With r²SCAN+U, we obtain for hübnerite (manganese tungsten oxide) an energy of formation of -2.25 eV per atom. Measurements on it find a formation enthalpy of -312.5 kcal/mol (298 K, combustion calorimetry).
With BLYP, we obtain for 6H-B NiBa$_{3}$Sb$_{2}$O$_{9}$ a volume of 15.0 Å³ per atom. In the lab, it shows a volume of 14.15 Å³/atom (diffraction).
Calculations on orthorhombic Bi$_{3}$CsSe$_{5}$ (Pnma, no. 62) (at the r2SCAN+rVV10 geometry) with mTASK yield a computed least direct gap of 2.01 eV.
With AM05, we obtain for tugarinovite (MoO$_{2}$) a volume of 10.8 Å³ per atom. In experiments on it, the volume is 10.96 Å³/atom (diffraction).